1. Au₃CuIn₂Sn₆ in P3̄m1, No. 164: r²SCAN lattice constant a 4.422 angstrom, unit-cell parameter c 17.20 angstrom, mass per unit volume 9.102 g/cm^3, avg. NN distance rNN 2.809 angstrom, smallest interatomic separation 2.740 angstrom
2. IrPt₂S₆ in C2/m, No. 12: r2SCAN+D3(BJ) lattice constant a 10.79 angstrom, unit-cell edge length b 3.524 angstrom, unit-cell parameter c 9.794 angstrom
3. Ta₂Se in P4/nmm, No. 129: r2SCAN+D3(BJ) lattice constant a 3.363 angstrom, unit-cell parameter c 9.914 angstrom; vs measured: a = 3.375, c = 9.832 Å (diffraction)
4. In₇P₃AsSb₃ in Cm, No. 8, substitutional Si impurity at the P site (Si_P) (site 2 of 3), 1 in 9: r²SCAN lattice constant a 7.590 angstrom, unit-cell edge length b 4.382 angstrom, unit-cell parameter c 25.46 angstrom, avg. dopant–NN distance (4 neighbors) 2.600 angstrom, volumetric strain based on volume per atom 0.135 %
5. Ag₂SbF₈ in C2/m, No. 12: r²SCAN lattice constant a 10.04 angstrom, unit-cell edge length b 7.646 angstrom, unit-cell parameter c 4.389 angstrom, mass per unit volume 4.838 g/cm^3, avg. NN distance rNN 2.004 angstrom, lattice angle β of the conventional cell 94.19 degrees
6. RuCo2NiAl4 in P4/mmm, Pd substituting for Ru, 1 in 4: r²SCAN lattice constant a 5.754 angstrom, unit-cell parameter c 2.896 angstrom, avg. dopant–NN distance (8 neighbors) 2.559 angstrom, volumetric strain based on volume per atom 0.094 %
7. MnCo2Ge in Fm-3m, Au substituting for Ge, 1 in 8: r²SCAN lattice constant a 5.725 angstrom, avg. dopant–NN distance (8 neighbors) 2.529 angstrom, volumetric strain based on volume per atom 2.087 %
8. Pt2B in P63/mmc, Li substituting for Pt, 6.25% Li: r²SCAN lattice constant a 2.935 angstrom, unit-cell parameter c 10.27 angstrom, avg. dopant–NN distance (3 neighbors) 2.448 angstrom, volumetric strain based on volume per atom -0.092 %
9. InGa₄N₂As₃ in R3m, No. 160: r²SCAN lattice constant a 3.743 angstrom, unit-cell parameter c 46.80 angstrom, mass per unit volume 5.670 g/cm^3, avg. NN distance rNN 2.218 angstrom, smallest interatomic separation 1.923 angstrom
10. In₃Ga₃Al₂P₈ in P222, No. 16, substitutional Zn impurity at the Al site (Zn_Al), 1 in 4: r²SCAN lattice constant a 5.591 angstrom, unit-cell edge length b 5.617 angstrom, unit-cell parameter c 11.32 angstrom, avg. dopant–NN distance (4 neighbors) 2.383 angstrom, volumetric strain based on volume per atom -0.218 %
11. La₅GaSe₄ in I4/m, No. 87: r²SCAN lattice constant a 9.756 angstrom, unit-cell parameter c 6.140 angstrom
12. chalcopyrite CuGaTe2 in I-42d, Zn substituting for Ga, 1 in 8: r²SCAN lattice constant a 6.008 angstrom, unit-cell parameter c 12.07 angstrom, avg. dopant–NN distance (4 neighbors) 2.634 angstrom, volumetric strain based on volume per atom -0.405 %